DFT results

TiVC in Pmn2<sub>1</sub>, orthorhombic was studied in r2SCAN+SOC, where its atomic volume equals 12 Å³/atom. Within DFT (LDA), SrHOI in P6<sub>3</sub>mc, hexagonal is found to have an atomic volume of 21 Å³/atom. CaPtGe in Imm2, orthorhombic (under 1.5 GPa pressure) was studied in DFT (PBEsol), where its atomic volume equals 19 Å³/atom. Measurements on CaPtGe (Pnma) at ambient pressure find a volume of 19.59 Å³/atom (diffraction). LuInF<sub>4</sub> in C2/c, monoclinic was studied in HSE03+SOC, where its atomic volume equals 19 Å³/atom.